DFT results

| Crystal | Symmetry | System | Functional | Theoretical E$_{g}$ (direct) [eV] | experiment |
|---|---|---|---|---|---|
| AlBNP | P-6m2 | - | rVV10 | 0.832 | - |
| Cs$_{2}$SiSe$_{4}$ | C2/m | - | r²SCAN0 | 3.803 | - |
| Ca$_{3}$PCl$_{3}$ perovskite | - | - | LDA | 1.651 | - |
| M'-yttrium tantalate | - | +1% biaxial strain in (100), no Poisson relaxation | HSE06@PBE | 6.356 | unstrained YTaO4 (C2/c): band gap = 5.0 eV (transmittance) |